formula & symmetry & lab value & theory & remark & E_f [eV per atom] \\
\hline
CoPtW₂P₄ & P3̄m1, no. 164 & - & r²SCAN & - & -0.4 \\
Sc₂Te & I4/mmm, no. 139 & - & PET-OMat-S (machine-learned potential) & - & -0.8 \\
In₃BP₄ & Pmm2, no. 25 & - & r2SCAN+D3(BJ) & doubtful: it includes the strain energy of another functional's geometry & -0.2 \\
As2O2Te & I4/mmm & - & PBEsol & - & -0.5 \\
rock-salt GaN & - & GaN (P63mc): formation enthalpy = -160 kJ/mol (298 K, thermochemical tables) & RPA@r2SCAN & - & -0.2 \\
Zr₂TiPtSi₄ & Pm, no. 6 & - & PBEsol & - & -0.8 \\
In₃Ga₃NPSb₄ & Pmm2, no. 25 & - & PBEsol & - & 0.0 \\
GaB4As4Sb & Imm2 & - & PBEsol & - & 0.1 \\